Computed values

formula  space group  case  experiment  method  result
monoclinic Mg2Si2As3P  C2, #5  -  -  Boltzmann equation in r2SCAN  off-diagonal share of the lattice thermal conductivity at 300 K from r2SCAN Boltzmann transport 0.00 %; ratio of κL in the most conductive direction to that in the least conductive at 300 K (Boltzmann transport, r²SCAN) 1.07; lowest directional κL at 300 K (r2SCAN, phonon BTE) 17.03 W/(m·K); mean phonon Γ/ω at 300 K (r2SCAN BTE) 0.60 %; average lattice thermal conductivity at 300 K (r2SCAN) 17.7 W/(m·K)
monoclinic HfGe2O6  C2/c, #15  -  -  G₀W₀@r2SCAN  calculated G0W0 direct quasiparticle gap 7.03 eV
CsPrHgTe3  Cmcm  -  -  r2SCAN+rVV10  D_calc 6.19 g/cm³; energy above the lowest-energy combination of other phases -29 meV atom⁻¹
monoclinic AgCdInS3 (51-2) surface  Cm, #8  -  -  r²SCAN  surface energy 0.45 J/m2
TiMo2AlC2  P63/mmc  -  -  r²SCAN  shear modulus 139 GPa; Young's modulus (Y) 348 GPa
wurtzite-stannite Cu2MgSiSe4  -  -  -  AMSET without the carriers' screening of phonons (r2SCAN's bands fitted to HSE06's, with spin-orbit coupling)  p-type carrier mobility at 600 K computed with AMSET 15 cm²/Vs; peak thermoelectric power factor (PF) for holes calculated with AMSET at 600 K 8.8 μW/(cm K²); p-type Seebeck coefficient S (10¹⁹ cm⁻³, 600 K, AMSET) 400 uV/K; ZT_max (p-type, T = 600 K, κph assumed) 0.34; hole drift mobility along the second-best axis at T = 600 K from AMSET 8 cm²/Vs; polar optical phonon scattering rate of holes in the pure crystal at 600 K 113.2 per ps
hexagonal UNiZn  P-62m, #189  -  -  r²SCAN  average volume per atom 16.9 Å³ per atom
GaAl3N4  Cm  -  -  DD-RSH-CAM with spin-orbit coupling  calculated energy by which the lowest direct gap exceeds the band gap with the DD-RSH-CAM functional 0.00 eV
GaAlSb2  R3m  -  -  r²SCAN  shear modulus 33 GPa; Young's modulus (Y) 83 GPa
zircon-type YCrO4  -  -  -  r²SCAN  D_calc 4.31 g/cm³; energy above the lowest-energy combination of other phases -14 meV atom⁻¹; E_coh 6.00 eV/atom
B-type Sc2O3  -  -  Sc2O3 (Ia-3): band gap = 6.3 eV  an optimally tuned hybrid  calculated E_gap 5.83 eV
tetragonal ordered Ta0.5Nb0.5O2  I4_1md, #109  temperature: 300, grain: 20  -  Boltzmann equation in r2SCAN  average lattice thermal conductivity at 300 K from the Boltzmann transport equation with r2SCAN 2.69 W/(m·K); lowest directional κL at 300 K (r2SCAN, phonon BTE) 2.52 W/(m·K); ratio of κL in the most conductive direction to that in the least conductive at 300 K (Boltzmann transport, r²SCAN) 1.20; mean phonon Γ/ω at 300 K (r2SCAN BTE) 7.04 %; off-diagonal share of the lattice thermal conductivity at 300 K from r2SCAN Boltzmann transport 28.38 %; average lattice thermal conductivity at 300 K for a grain size of 20 nm (r2SCAN) 2.02 W/(m·K)
C40 TaGe2 (10-11) surface  -  -  -  r²SCAN  WF 4.56 eV
orthorhombic ordered CdSe0.25S0.75  Pmn2_1, #31  -  -  AMSET without the carriers' screening of phonons (r2SCAN's bands fitted to HSE06's, with spin-orbit coupling)  POP share of the total hole scattering rate at 600 K (pure crystal) 93 %; best-to-worst-axis S²σ ratio at 600 K from AMSET, at the hole concentration that maximises the best-axis S²σ 1.4; doping-optimised p-type AMSET power factor along the most favourable axis at 600 K 8.9 μW/(cm K²); electrical conductivity σ computed with AMSET for 10¹⁹ cm⁻³ hole doping at 600 K 8 S/cm; hole mobility at p = 10¹⁹ cm⁻³ and 600 K (AMSET) 5 cm²/Vs
Ti2NbSn  P42/mmc  -  -  r²SCAN  width of the hyperbolic energy window 0.00 eV; C* (CIE L*C*h) 4; lightness in CIE L*a*b* colour space 78; a* 2; color coordinate b* 3; lowest of the three principal plasma energies 3.22 eV
CdI2-type SnSe2  -  -  -  AMSET without the carriers' screening of phonons (r2SCAN's bands fitted to HSE06's, with spin-orbit coupling)  μn at 900 K from AMSET 29 cm²/Vs; peak n-type thermoelectric power factor S²σ at 900 K from AMSET 27.8 μW/(cm K²); n-type Seebeck coefficient S (10¹⁹ cm⁻³, 900 K, AMSET) -435 uV/K; zT_max (n-type, 900 K, assumed κ_lat) 1.33; μe (AMSET, 900 K, second-best axis) 32 cm²/Vs; Fröhlich scattering rate for electrons in the pristine material at 900 K 160.9 per ps
orthorhombic Pb7Ti3O20  Cmmm, #65  -  -  r²SCAN  optical permittivity ε_opt 6.65; minimum optical phonon frequency at q = 0 44 cm-1; highest Γ-point phonon frequency including LO–TO splitting 697 cm-1; mean polar phonon frequency 151 cm-1
monoclinic Ca4YO(BO3)3  Cm, #8  -  -  r2SCAN+rVV10  average volume per atom 12.2 Å³ per atom
cubic CsMn(CN)3  Fm-3m, #225  -  -  r2SCAN, for the best-conducting or the mean polarisation  interband onset energy (interband ε₂ = 1, best-conducting or average polarisation) 3.67 eV; lowest plasmon excitation energy (polarization-averaged or polarized along the best-conducting direction) 1.08 eV
Ba2OTe  P4/nmm  -  band gap = 2.93 eV (single crystal, optical absorption edge)  HSE06  calculated E_gap 1.62 eV
CsCl-type YAg  -  -  -  r²SCAN  D_calc 6.86 g/cm³; energy above the lowest-energy combination of other phases -43 meV atom⁻¹; E_coh 3.82 eV/atom; density of states at the Fermi energy 0.56 per eV per atom
rhombohedral Ca3Ag4  R-3, #148  -  -  PBEsol  shear modulus 17 GPa; Young's modulus (Y) 45 GPa
rhombohedral InGeSe  R-3m, #166  -  -  Boltzmann equation in r2SCAN+rVV10  off-diagonal share of the lattice thermal conductivity at 300 K from r2SCAN Boltzmann transport 0.36 %; ratio of κL in the most conductive direction to that in the least conductive at 300 K (Boltzmann transport, r²SCAN) 8.42; lowest directional κL at 300 K (r2SCAN, phonon BTE) 1.93 W/(m·K); mean phonon Γ/ω at 300 K (r2SCAN BTE) 0.59 %; direction-averaged lattice thermal conductivity κL for 20 nm grains at 300 K from dispersion-corrected r2SCAN 2.67 W/(m·K)
tetragonal CuGaI4  I-4, #82  -  -  HSE06  calculated E_gap 2.97 eV
KMn3O6  Cm  -  -  r2SCAN+U  calculated E_gap 1.24 eV
cubic KSr3Nb4O12  Im-3m, #229  -  -  r²SCAN  E_f -3.05 eV/atom
suredaite (PbSnS3)  -  -  band gap = 1.05 eV (orthorhombic)  HSE06+D3  calculated E_gap 1.46 eV
Sr4Te3  R-3m  -  -  r²SCAN  ħω_p (minimum over directions) 0.62 eV; ωp (maximum over directions) 1.32 eV; a-axis plasma frequency 1.32 eV; plasma frequency for light polarized along b 1.32 eV; c-axis plasma frequency 0.62 eV; root-mean-square Fermi speed ⟨v_F²⟩^(1/2) 3.40 10⁵ m/s
hexagonal Pt2Si3  P6_3/mmc, #194  -  -  r²SCAN  D_calc 9.91 g/cm³; energy above the lowest-energy combination of other phases 17 meV atom⁻¹; E_coh 5.61 eV/atom; density of states at the Fermi energy 0.24 per eV per atom
orthorhombic Sr7Pb3N2 (110) surface  Pmna, #53  -  -  r²SCAN  surface energy 0.71 J/m2
β-Nb2N  P-31m  -  -  r2SCAN+rVV10  incompressibility 276 GPa
orthorhombic Sr(N3)2  Fddd, #70  -  density = 2.73 g/cm³  HSE06  calculated lowest direct bandgap 5.00 eV; calculated band gap with SOC 5.00 eV; D_calc 2.67 g/cm³; energy above the lowest-energy combination of other phases 103 meV atom⁻¹